{"formula": "TiMn2", "sg": "#194", "xc": "r2SCAN meta-GGA", "remark": "doubtful", "V/N [Å³ per atom]": 12.9, "experiment": "volume = 13.27 Å³/atom (diffraction)"}
{"formula": "TaVP2", "sg": "C2", "xc": "PET-OMAD-S (machine-learned potential)", "V/N [Å³ per atom]": 14.3}
{"formula": "Ge2Y2Te5", "sg": "#164", "case": "-1.5% equibiaxial strain in (0001)", "xc": "rVV10", "V/N [Å³ per atom]": 31.6}
{"formula": "Pt4GeSi", "sg": "#187", "xc": "DFT (PBE)", "V/N [Å³ per atom]": 15.6}
{"formula": "NbWMo", "sg": "#156", "xc": "r2SCAN meta-GGA", "V/N [Å³ per atom]": 16.4}
{"formula": "MgZn3Te4", "sg": "#121", "case": "uniaxially strained by +0.8% along [110]", "xc": "DFT (PBEsol)", "V/N [Å³ per atom]": 29.4}
{"formula": "Hf3TiO8", "sg": "#38", "xc": "MACE-MPA-0 (machine-learned potential)", "V/N [Å³ per atom]": 11.0}
{"formula": "rock salt titanium(IV) carbide", "xc": "GFN1-xTB (tight binding)", "V/N [Å³ per atom]": 9.8, "experiment": "volume = 10.13 Å³/atom (diffraction)"}
{"formula": "Si2N2O", "sg": "Cmc21", "case": "-3.6% biaxial strain in the (010) plane", "xc": "PET-OMAD-S+D3(BJ) (machine-learned potential)", "V/N [Å³ per atom]": 11.1, "experiment": "unstrained Si2N2O (Cmc21): volume = 11.82 Å³/atom (diffraction)"}
{"formula": "SnSi3C4", "sg": "#156", "case": "+3% equibiaxial strain in (0001)", "xc": "LAK", "V/N [Å³ per atom]": 12.5}
{"formula": "TiS (titanium monosulphide)", "sg": "#187", "case": "uniaxially strained by -1% along [0001]", "xc": "GFN1-xTB (tight binding)", "V/N [Å³ per atom]": 15.6, "experiment": "unstrained TiS (R-3m): volume = 14.86 Å³/atom (diffraction)"}
{"formula": "rock salt zirconium(IV) carbide", "xc": "DFT (PBE)", "V/N [Å³ per atom]": 13.2, "experiment": "volume = 12.98 Å³/atom (298 K, diffraction)"}
{"formula": "L12 ScGa3", "sg": "Pm-3m", "xc": "DFT-LDA", "V/N [Å³ per atom]": 16.1, "experiment": "volume = 17.17 Å³/atom (diffraction)"}
{"formula": "defect chalcopyrite mercury selenogallate", "case": "uniaxially strained by +0.75% along [001]", "xc": "DFT (PBEsol)", "V/N [Å³ per atom]": 25.4}
{"formula": "InAuSb2", "sg": "#156", "xc": "PBE+D3(BJ)", "V/N [Å³ per atom]": 31.8}
{"formula": "TiVO4", "sg": "Pmn21", "case": "+1.5% biaxial strain in the (001) plane", "xc": "DFT (PBEsol)", "V/N [Å³ per atom]": 10.1}
{"formula": "hexagonal LiZnSb", "sg": "P63mc", "xc": "r2SCAN meta-GGA", "V/N [Å³ per atom]": 20.2}
{"formula": "WMoN2", "sg": "Pmma", "xc": "PET-OMat-S (machine-learned potential)", "V/N [Å³ per atom]": 10.1}
{"formula": "WVO4", "sg": "#65", "xc": "DFT (PBE)", "V/N [Å³ per atom]": 10.9}
{"formula": "Rh6B2Sn5", "sg": "#189", "case": "uniaxially strained by +0.8% along [11-20]", "xc": "SevenNet-l3i5 (machine-learned potential)", "V/N [Å³ per atom]": 16.8, "experiment": "unstrained Rh6B2Sn5 (P-62m): volume = 15.92 Å³/atom (diffraction)"}
{"formula": "InGa2P3", "sg": "#36", "xc": "SevenNet-l3i5 (machine-learned potential)", "V/N [Å³ per atom]": 22.7}
{"formula": "LuAuGe", "sg": "#186", "xc": "PET-OMat-S (machine-learned potential)", "V/N [Å³ per atom]": 20.3, "experiment": "volume = 19.68 Å³/atom (diffraction)"}
{"formula": "cubic calcium zirconium trioxide", "sg": "#221", "xc": "DFT (PBE)", "V/N [Å³ per atom]": 14.1, "experiment": "volume = 12.99 Å³/atom (diffraction)"}
{"formula": "ZrTiSi2", "sg": "#47", "xc": "DFT (PBE)", "V/N [Å³ per atom]": 16.4}
{"formula": "KNa3Ga6", "sg": "#107", "case": "-1.5% equibiaxial strain in (001)", "xc": "PET-MAD-S 1.6 (machine-learned potential)", "V/N [Å³ per atom]": 23.7}
{"formula": "Cd2SSe", "sg": "#156", "xc": "SevenNet-0 (machine-learned potential)", "V/N [Å³ per atom]": 28.1}
{"formula": "PtNiGeSi", "sg": "Pmc21", "case": "+3% uniaxial strain along [001]", "xc": "DFT (PBEsol)", "V/N [Å³ per atom]": 14.1}
{"formula": "ZrTaTi2Si4", "sg": "#47", "case": "6 GPa", "xc": "PET-OMat-S (machine-learned potential)", "V/N [Å³ per atom]": 15.3}
{"formula": "SrMn2As2", "sg": "#164", "case": "+0.8% equibiaxial strain in (0001)", "xc": "DFT (PBE)", "V/N [Å³ per atom]": 22.7}
{"formula": "wurtzite indium monoarsenide", "case": "+1% equibiaxial strain in (0001)", "xc": "GFN1-xTB (tight binding)", "V/N [Å³ per atom]": 28.5, "experiment": "unstrained InAs (F-43m): volume = 27.79 Å³/atom (diffraction)"}
{"formula": "SrBiO2I", "sg": "#63", "case": "+1% equibiaxial strain in (010)", "xc": "DFT (PBE)", "V/N [Å³ per atom]": 24.3, "experiment": "unstrained SrBiO2I (Cmcm): volume = 22.80 Å³/atom (diffraction)"}
{"formula": "NbWS2Se2", "sg": "#187", "case": "+2% equibiaxial strain in (0001)", "xc": "optB88-vdW", "V/N [Å³ per atom]": 21.1}